When Cl1 I2 Ir1 (#12) is calculated with r2SCAN+rVV10 (remark: without LO-TO splitting), the highest zone-center phonon frequency is 279 cm⁻¹.

We ran r2SCAN on GaAgCs$_2$F$_6$ (Fm$\bar{3}$m, #225) and found that its static dielectric constant is 7.5.

We ran r2SCAN on PbAl$_2$S$_4$ (Cccm) and found that its density-of-states mass of the electrons is 1.29 mₑ, its electron mass in the lightest direction is 0.49 mₑ, its electron mass in the heaviest direction is 5.41 mₑ, its electrons' distance to the next band at their edge is 0.42 eV, its density-of-states mass of the holes is 2.02 mₑ and its hole mass in the lightest direction is 0.61 mₑ.

We ran HSE06 on BaHSBr (R3m) and found that its calculated band gap is 5.08 eV.

When scandium carbodiimide (C2/m) is calculated with HSE06, the calculated band gap is 4.00 eV.

When elpasolite Cs$_2$KYF$_6$ is calculated with HSE06, of the electrons alone, at long wavelengths, the birefringence is 0.000 and the refractive index is 1.430.

When delafossite platinum cobaltate is calculated with r2SCAN+rVV10, from the optical spectrum, the plasma energy of the free electrons is 4.88 eV.

When NaB$_2$AsO$_6$ (R$\bar{3}$) is calculated with r2SCAN, the net magnetic moment is 0.00 μB per atom.

When Hg$_2$AgAsBr$_2$ (P2$_1$, #4) is calculated with r2SCAN, averaged at 300 K, the mean hole mass is 3.04 mₑ.

We ran r2SCAN+rVV10 on AgHgVO$_4$ (C2) and found that its density is 7.25 g/cm³, its energy above competing phases is 23 meV/atom and its cohesive energy is 4.34 eV/atom.

We ran r2SCAN+rVV10 on CsGeClF2 (P21/m) and found that its density is 3.71 g/cm³, its energy above competing phases is 61 meV/atom and its cohesive energy is 3.90 eV/atom.

When RaTe2O5 (P212121) is calculated with r2SCAN, the density is 6.19 g/cm³, the energy above competing phases is 59 meV/atom and the cohesive energy is 4.17 eV/atom.

When Ruddlesden-Popper Sr2TiO4 (I4/mmm) is calculated with r2SCAN with independent particles and HSE06's gap, at 589 nm, the birefringence at 589 nm, if that lies below the direct gap is 0.032 and the refractive index at 589 nm, if that lies below the direct gap is 2.11.

We ran r2SCAN on LiNbO3-type ZnGeO3 (R3c) and found that its hole mass in the heaviest direction is 4.52 mₑ, its holes' distance to the next band at their edge is 0.00 eV, its electrons' least distance to the next band, among the states near their edge is 3.68 eV and its holes' least distance to the next band, among the states near their edge is 0.00 eV.

We ran r2SCAN on BaPtS$_2$ (P4/mbm) and found that its electronic permittivity is 7.94.

When Ba(SCN)2 (C2/m) is calculated with a learned potential, harmonic, on a structure that the potential relaxed and DFT didn't, the lowest optical phonon at Γ (negative if imaginary) by a learned potential is 61 cm⁻¹, the highest phonon at Γ without the LO shift by a learned potential is 2105 cm⁻¹, the lowest phonon among the waves that double the cell (negative if imaginary) by a learned potential is 29 cm⁻¹, the most imaginary phonon (negative, or 0 if there is none) by a learned potential is 0 cm⁻¹, the top of the phonon spectrum by a learned potential is 2155 cm⁻¹ and the mean phonon frequency by a learned potential is 440 cm⁻¹.

We ran GW (G₀W₀@r2SCAN) on Ra$_2$TiO$_4$ (C2/m) and found that its calculated band gap is 5.50 eV.

We ran r2SCAN on Ag44O15 (P2/m) and found that its volume is 15.2 Å³ per atom.

When lithium calcium silicate (I$\bar{4}$2m) (wavelength: 1064) is calculated with at 1064 nm, r2SCAN carried to HSE06's gap by Miller's rule, the phase-matched effective d at 1064 nm in the best direction is 0.28 pm/V, the phase-matched d²/n³ at 1064 nm is 0.02 pm²/V², the powder's d at 1064 nm is 0.31 pm/V and the largest d for like polarisations at 1064 nm is 0.43 pm/V.

When InSb$_2$S$_4$I (C2/m) is calculated with r2SCAN+rVV10, the net magnetic moment is 0.00 μB per atom.

We ran r2SCAN+rVV10 on K$_2$PdTe$_2$ (Immm) and found that its volume is 31.9 Å³ per atom.

When Li2ZnCl4 (Pmn21) is calculated with r2SCAN+rVV10, the shear modulus is 7.6 GPa and the Young's modulus is 19.9 GPa.

When YPdIn (P$\bar{6}$2m) is calculated with anisotropic Eliashberg theory in r2SCAN, the superconducting temperature by anisotropic Eliashberg theory in r2SCAN is 4.1 K.

When cubic perovskite BaOsO$_3$ is calculated with r2SCAN, the largest atomic moment is 0.85 μB, the magnetisation is 0.00 T, the size of the spin polarisation at Fermi level is 0.0 % and the lead of parallel spins over the best other order is -7 meV per magnetic atom.

When bulk Janus 2H-molybdenum sulfide selenide is calculated with HSE06, the calculated band gap is 1.39 eV. In experiments on MoSeS (Janus 1H monolayer, P3m1), the optical gap is 1.75 eV (monolayer, 77 K, photoluminescence).

We ran r2SCAN+rVV10 on RbOsP (P4/nmm) and found that its volume is 29.9 Å³ per atom.

When BaHfV$_2$O$_8$ (P$\bar{3}$m1) is calculated with HSE06, the calculated least direct gap is 4.69 eV.

When Cs$_2$Mo$_3$S$_3$ (P$\bar{6}$m2) is calculated with r2SCAN+rVV10, the volume is 25.1 Å³ per atom.

We ran r2SCAN on CaBeAl3 (I4mm) and found that its resistivity at 300 K of a square wire 8 nm wide in r2SCAN is 24.7 μΩ cm.

When NaTi2SbO6 (R3) is calculated with r2SCAN, the formation energy is -2.62 eV per atom.

We ran r2SCAN, of the electrons alone, at long wavelengths on K$_4$Ba$_5$W$_7$O$_{28}$ (P$\bar{4}$) and found that its refractive index is 1.725 and its birefringence is 0.013.

We ran r2SCAN+rVV10 on SrAu2(SO4)4 (C2/c) and found that its volume is 15.3 Å³ per atom.